* beta-cristobalite silicon(IV) oxide (I$\bar{4}$2d), +2.25% shear strain between [100] and [001]: hybrid DFT (HSE06) (remark: doubtful) hole effective mass (harmonic mean over directions) 2.450 m_0
* Ir$_5$Mo (Cmmm): BEEF-vdW volume per atom 15 A^3/atom
* Ag3AsO4 (P-43n), -1% biaxial strain in the (001) plane: PET-MAD-S 1.6 (machine-learned potential) volume per atom 14 A^3/atom [expt.: unstrained Ag3AsO4 (P-43n): volume = 14.31 Å³/atom (diffraction)]
* In$_8$IrCu$_3$ (Pm$\bar{3}$m), at 1.5 GPa: DFT (r2SCAN) volume per atom 21 A^3/atom
* Au$_3$PdRbC$_6$N$_6$ (P312): vdW-DF3-opt2 (remark: doubtful: it includes the strain energy of another functional's geometry) E$_{form}$ 0.3 eV per atom
* TiZrMg$_2$O$_6$ (R3), +1% biaxial strain in the (11-20) plane: HSE06+BSE median optical transition energy 7.780 eV
* AgCuTiF$_8$ (P3m1), at 12 GPa: DFT (r2SCAN) volume per atom 12 A^3/atom
* Al$_5$Cu$_2$Ta (I4/mmm), at 6 GPa: optB86b-vdW density of electronic states g(E) within roughly 0.2 eV on either side of the Fermi level 0.373 states/eV per atom
* Ga2InB3N6 (P-62m): r2SCAN+D3(BJ) (remark: doubtful) hole effective mass (harmonic mean over directions) 0.440 m_0
* A15 SnV$_3$: DFT (r2SCAN) volume per atom 15 A^3/atom [expt.: volume = 15.35 Å³/atom (diffraction)]
* Sn$_2$WZrS$_8$ (C2/m): SCAN density of electronic states g(E) within roughly 0.4 eV on either side of the Fermi level 0.353 states/eV per atom
* copper aluminium ditelluride (I$\bar{4}$2d), -1.6% uniaxial strain along [100]: DFT (PBEsol) volume per atom 27 A^3/atom
* Al$_3$Co$_3$Ta$_2$ (P4mm): GAM density of electronic states g(E) within roughly 0.2 eV on either side of the Fermi level 0.700 states/eV per atom
* Rh$_2$CoSe$_4$ (C2/m): PBEsol+DMFT maximum long-time d-shell magnetic moment in the paramagnetic phase 0.529 μB, max. instantaneous d moment 1.467 μB, quasiparticle mass renormalization 1.459
* AlRu$_5$Ti$_4$ (P4/mmm): DFT (PBEsol) volume per atom 14 A^3/atom
* NiCeGe (P6$_3$/mmc): hybrid DFT (HSE06) onset energy of strong light absorption (abs. coeff. 10/μm) 0.722 eV, R(589 nm) 62.45 %, index of refraction at 589 nm 3.364, imaginary part of the refractive index at 589 nm 4.097, index of refraction at 193 nm 1.965, imaginary part of the refractive index at 193 nm 2.304
* Co2Ni2AgAl5 (P2/m), at 6 GPa: PBEsol+DMFT maximum long-time d-shell magnetic moment in the paramagnetic phase 0.225 μB, max. instantaneous d moment 1.320 μB, quasiparticle mass renormalization 1.364
* antiperovskite Sc3InN (Pm-3m), at 4.5 GPa: DFT (PBEsol) density of electronic states g(E) within roughly 0.2 eV on either side of the Fermi level 0.438 states/eV per atom
* SnPbLi$_2$S$_2$Se$_2$ (P2), +1.5% biaxial strain in the (001) plane, other dimensions held: PET-OMat-S (machine-learned potential) (remark: doubtful) strain energy 2.830 meV per atom, mean biaxial stress (tension positive) 0.783 GPa
* NiAu$_3$Mo (C2/c): PET-OMat-S (machine-learned potential) (remark: without LO-TO splitting) top zone-centre optical mode 199 cm-1
* Mo$_2$WTaSe$_8$ (P$\bar{6}$m2), +1.5% biaxial strain in the (0001) plane: r2SCAN+rVV10 density of electronic states g(E) within roughly 0.4 eV on either side of the Fermi level 0.196 states/eV per atom, strain energy 6.290 meV per atom, mean biaxial stress (tension positive) 3.229 GPa
* Ag$_4$Ni$_3$Co (R3m): DFT (PBEsol) unit-cell edge length a 2.692 Å, c lattice constant 52.17 Å, ρ 10.14 g cm⁻³, mean NN distance 2.603 Å
* dimagnesium titanate (P$\bar{3}$m1), on the lattice of Mg2SiO4: DFT (PBEsol) electron effective mass 0.79 m_0
* Sn$_2$NbTe$_6$ (C2/m): r2SCAN+rVV10 density of electronic states g(E) within roughly 0.2 eV on either side of the Fermi level 0.636 states/eV per atom
* Ti$_3$PbO$_7$ (P2$_1$/m): hybrid DFT (HSE06) calculated energy band gap 3.3 eV
* Pd$_4$MoTi (C2/m): DFT (PBEsol) volume per atom 15 A^3/atom
* Ga$_2$Rh$_3$Mn (P$\bar{3}$m1), spins up-up-down-down: OFR2 largest on-site spin moment 3.708 μB
* Ga$_3$InAsSb$_3$ (Pmm2): DFT (PBEsol) volume per atom 29 A^3/atom
* TaCoNiTi (F-43m): DFT (LDA) magnetic moment 0.0 μ_B/atom
* As2S3 (P-1), +2% biaxial strain in the (001) plane: r2SCAN+D3(BJ) electron effective mass 0.85 m_0
* CuPd$_3$Mg$_4$ (Pmmm): DFT (LDA) calculated energy band gap 0.0 eV
* Ni$_6$Co$_2$FeMn$_3$ (Pmm2), +2% biaxial strain in the (001) plane, other dimensions held: DFT (PBEsol) mean NN distance 2.434 Å, shortest center-to-vertex distance in the Co coordination polyhedron 2.379 Å, longest Co bond length in the first coordination shell 2.532 Å